First-principles data

Compound, Space group, System, Method, Remark, Result, observed
(010) TiSiN₂O surface, "Cc, No. 9", 8.7 Å film, DFT-HSE06, -, calculated electronic band gap 2.95 eV, -
4H-SnS2, P63mc, "sheet, 3 layers", DFT (LDA), doubtful, electron affinity 5.56 eV, "SnS2 (P-3m1): electron affinity 4.16 eV (single crystal, 300 K, slight surface contamination, possible band bending, XPS and IPES)"
LiGaS₂, "P3m1, No. 156", -, PET-MAD-S 1.6 (machine-learned potential), -, V/N 20.0 Å³/atom, LiGaS2 (Pna21): volume 20.01 Å³/atom (diffraction)
(100) Hg₄ZnTe₅ surface, "Imm2, No. 44", 9.0 Å film, PET-OMat-S+D3(BJ) (machine-learned potential), -, surface energy σ 0.28 J/m2, -